With vdW-DF-C09, we obtain for intermetallic Ti4FeZn (P4/mmm) a calculated band gap of 0.00 eV. Calculations on Ba4P2ClBr (P2/m) with r2SCAN meta-GGA (remark: without LO-TO splitting) yield an ω_max(Γ) of 235 1/cm. With r2SCAN meta-GGA, we obtain for CuHg2AlSeS3 (Cm) a mass density of 6.096 g/cc, an average nearest-neighbor distance of 2.366 Å, a lattice constant a of 7.977 Å, a b-axis lattice constant of 7.889 Å, a lattice parameter c of 7.012 Å and a conventional unit-cell parameter β of 124.6 deg. Calculations on fergusonite LaNbO4 with HSE06 hybrid DFT yield a calculated band gap of 5.14 eV. In the lab, it shows a band gap of 4.35 eV (monoclinic fergusonite, powder, UV-vis diffuse reflectance). Calculations on intermetallic MnFe2Al (Fm-3m) with RPA@PBEsol (remark: not the ground state; doubtful: it includes the strain energy of another functional's geometry) yield a heat of formation of -0.17 eV per atom. With PET-OMat-S (machine-learned potential), we obtain for strontium lead telluride (SrPb5Te6) (C2/m) a frequency of the lowest Γ-point optical mode (negative values denote imaginary frequencies) of 19.47 1/cm. With r2SCAN meta-GGA, we obtain for ordered Hf0.5Ti0.5Ge2 (Amm2) (biaxially strained by -2.4% in the (001) plane) a frequency of the lowest Γ-point optical mode (negative values denote imaginary frequencies) of 94.89 1/cm. Calculations on AuZn5 (P-62m) with HSE06 hybrid DFT yield a volume per atom of 15.1 Å³ per atom. Calculations on GaCl3 (R-3) (at 3 GPa) with DFT-LDA yield a calculated band gap of 3.48 eV. Calculations on yttrium scandium indium nitride (YSc2In3N6) (P-3m1) with WC yield a calculated minimum direct energy gap of 1.067 eV. With PBEsol+SOC, we obtain for intermetallic SrYAg2 (P4/mmm) (remark: doubtful: the average over energy may be far from the value at the Fermi level itself, and can even change the other way) a density of states within about 0.2 eV of the Fermi energy of 0.795 states/eV per atom. Calculations on tantalum niobium cobalt silicide (TaNbCo2Si2) (P-4m2) (biaxially strained by -1.5% in the (001) plane) with HSE06 hybrid DFT (remark: doubtful: the step to a band edge, which was taken from another method's bands, may not hold here) yield a calculated minimum direct energy gap of 1.999 eV.